DFT results

Q: What does rigid-ion Morse (force field) give for calcium stannate (R-3, rhombohedral)?
A: The V/N is 13.4 Å³ per atom.
As measured, it has a volume of 13.29 Å³/atom (diffraction).

Task: estimate the MS-B86bl result for GaIr2Ti (Fm-3m, cubic).
Answer: DOS within ~0.2 eV of E_F 1.225 states/eV per atom and Fermi-surface average of v_F 1.880 10⁵ m/s

Task: estimate the WC+SOC result for CaPt3Cu2 (P6/mmm) (on the lattice of BaPt3Cu2).
Answer: computed electronic band gap 0.00 eV

Task: estimate the rev-vdW-DF2 result for cubic cadmium fluoride (remark: doubtful).
Answer: Tr(κ_L)/3 at 300 K 3.964 W/mK and average lattice thermal conductivity of the isotopically pure crystal at 300 K 3.974 W/mK
As measured, it has a thermal conductivity of 4.3 W/(m K) (300 K).

Q: What does HSE06 hybrid DFT give for ZnCd2MgTe4 (Pmm2, orthorhombic)?
A: The avg. distance from Mg to its 4 NNs is 2.796 angstrom.

Task: estimate the DFT (PBEsol) result for Ge11C (P3m1, trigonal).
Answer: θ_D^el 352.3 K

Q: What does PET-OMAD-S (machine-learned potential) give for Al2AuPt (Fm-3m, cubic) (remark: without LO-TO splitting)?
A: The highest Γ-point phonon frequency is 264 cm^-1.

Q: What does HSE06 hybrid DFT give for Al3CoSc3Ge2 (P-62m, hexagonal)?
A: The DOS within ~0.4 eV of E_F is 0.237 states/eV per atom.